Crystal  Space group  Theory  Cell volume per atom [A^3/atom]  experiment
SnAuMnNbSi  P21/m  r2SCAN meta-GGA  17.9  -
C20H18O2N4  C2/m  HSE06+D3  9.9  -
Ti3O5  P-1  r2SCAN+U  10.9  Ti3O5 (Cmcm): volume = 10.77 Å³/atom (diffraction)
Au3SeF  P-1  r2SCAN+rVV10  18.4  -
HfFe2O5  P-1  r2SCAN+U  12.1  -
BeP2O6  I-42d  r2SCAN meta-GGA  12.2  BeP2O6 (P21/c): volume = 11.51 Å³/atom (diffraction)
MgLi2SiTe4  C2/m  r2SCAN+rVV10  28.9  -
Y3O3TeCl  P4mm  r2SCAN+rVV10  18.9  -
Fe2Nb  I4/mmm  r2SCAN+rVV10  13.7  -
NbLaO3  P4/mbm  r2SCAN meta-GGA  13.3  -
WGdB4  P6/mmm  r2SCAN meta-GGA  10.2  -
CuPtFeCrW4  Pbcm  r2SCAN meta-GGA  14.6  -